Ti$_7$WN$_8$ (titanium tungsten nitride) [#225] by r²SCAN → shear modulus 193 GPa, Young's modulus 478 GPa
BaZrN$_2$ (barium zirconium nitride) [#122] by r²SCAN → shear modulus 30 GPa, Young's modulus 80 GPa
MgSiO$_3$ [#67] by r²SCAN → shear modulus 34 GPa, Young's modulus 95 GPa; vs experiment: MgSiO3 (bridgmanite, Pnma): shear modulus 184.2 GPa; MgSiO3 (phase not stated): Young's modulus 90 GPa (ceramic)
Ca$_2$Cu$_3$Mn$_3$Tc$_8$O$_{24}$ [#200] by r²SCAN+U → shear modulus 91 GPa, Young's modulus 239 GPa
Cr3Ge [Pm-3n] by GGA-PBEsol → shear modulus 145 GPa, Young's modulus 365 GPa
post-spinel NaV$_2$O$_4$ by r²SCAN → shear modulus 87 GPa, Young's modulus 223 GPa
NiO (nickel oxide) [#194] by r²SCAN+U → shear modulus 99 GPa, Young's modulus 258 GPa; vs experiment: NiO (Fm-3m): shear modulus 84 GPa (298 K, fully dense), Young's modulus 231.9 GPa (single crystal, 298 K)
TaMnCo2 [Fm-3m] by r²SCAN → shear modulus 102 GPa, Young's modulus 263 GPa
W2Fe6C [Pmmm] by r²SCAN → shear modulus 102 GPa, Young's modulus 264 GPa
FeSbO$_3$ [#36] by r²SCAN+U → shear modulus 40 GPa, Young's modulus 102 GPa
CuInSe$_2$ (copper indium selenide) [#156] by r²SCAN+rVV10 → shear modulus 10 GPa, Young's modulus 30 GPa; vs experiment: CuInSe2 (I-42d): shear modulus 21.81 GPa (polycrystal, 295 K, from pulse-echo speeds of sound); CuInSe2 (chalcopyrite, I-42d): Young's modulus 68.8 GPa (ultrasound)
MgSc$_2$ZrO$_6$ (magnesium scandium zirconium oxide) [#146] by r²SCAN → shear modulus 86 GPa, Young's modulus 221 GPa